| Formula | Space group | System | Method | Remark | top zone-centre optical mode [1/cm] | measured |
|---|---|---|---|---|---|---|
| KLaTi2O6 | P4/mmm, #123 | -1.2% biaxial strain in the (001) plane | GGA-PBEsol | without LO-TO splitting | 722 | - |
| Sn2HfTiO6 | Amm2, #38 | - | GGA-PBEsol | without LO-TO splitting | 730 | - |
| HfTiN2 | Pmmn, #59 | - | PET-MAD-S 1.6 (machine-learned potential) | without LO-TO splitting | 574 | - |
| TiNbCN | P4/mmm, #123 | - | GGA-PBEsol | without LO-TO splitting | 608 | - |
| HfTiO4 | P21/c | - | PET-MAD-S 1.6 (machine-learned potential) | without LO-TO splitting | 796 | - |
| YAlN2 | R-3m, #166 | - | GGA-PBE | without LO-TO splitting | 609 | - |
| hexagonal-diamond Ge | P63/mmc, #194 | - | GFN1-xTB (tight binding) | without LO-TO splitting | 230 | highest zone-centre phonon = 299 cm⁻¹ (4-layer polytype, powder, Raman) |
| Cu2GaAlO4 | C2/m | - | MACE-MPA-0 (machine-learned potential) | without LO-TO splitting | 670 | - |
| RuRhAl2 | P4/mmm, #123 | +2% uniaxial strain along [110], other dimensions held | GGA-PBE | without LO-TO splitting | 363 | - |
| monoclinic ZrO2 | P21/c | - | GGA-PBEsol | without LO-TO splitting | 738 | highest zone-centre phonon = 757 cm⁻¹ (monoclinic, highest Raman-active mode, Raman spectroscopy) |
| CdI2-type MgI2 | - | - | PBE+D4 | without LO-TO splitting | 265 | - |
| InTe | I4/mcm, #140 | - | LDA | without LO-TO splitting | 188 | - |
| HfZrSi2O8 | I-4m2 | +1.2% uniaxial strain along [100] | GGA-PBE | without LO-TO splitting | 974 | unstrained HfZrSi2O8 (alloy, I41/amd): highest zone-centre phonon = 1014 cm⁻¹ (Raman spectroscopy) |
| GeSi5 | I-4m2, #119 | at 4 GPa | AM05 | without LO-TO splitting | 526 | - |
| Cu3PAs | Pmm2, #25 | - | GGA-PBE | without LO-TO splitting | 345 | - |
| HgZnS2 | P3m1, #156 | -1.5% uniaxial strain along [11-20] | Stillinger-Weber (force field) | without LO-TO splitting | 452 | - |